DFT results

Experimentally, unstrained Ag3PS4 (Pmn21) has an optical gap of 2.43 eV (at room temperature, by diffuse reflectance). LDA gives Ag3PS4 (No. 31) (under biaxial strain of +1% in the (100) plane) a calculated band gap of 0.83 eV. HSE06 predicts that RbNa2SbSeS3 (No. 8) (at the lattice parameters of CsNa2SbSeS3) has a calculated band gap of 3.13 eV. SCAN gives In4P3Sb (No. 160) a calculated band gap of 0.00 eV. Measurements on LaVO4 (monoclinic monazite, P21/c) find a band gap of 3.5 eV (powder). HSE03 predicts that LaVO4 (No. 88) (initial space group I41/a) has a calculated band gap of 4.35 eV. HSE06 gives Ca5NbO6 (No. 12) (remark: doubtful: a missing or small moment may come from starting with too little spin, or none) a calculated band gap of 0.00 eV. optB88-vdW predicts that SnGe2 (No. 44) has a calculated band gap of 0.00 eV. HSE06 predicts that In6AlN7 (No. 160) has a calculated band gap of 0.80 eV. HISS gives RuNi2Si3 (P4/mmm) a calculated band gap of 0.00 eV.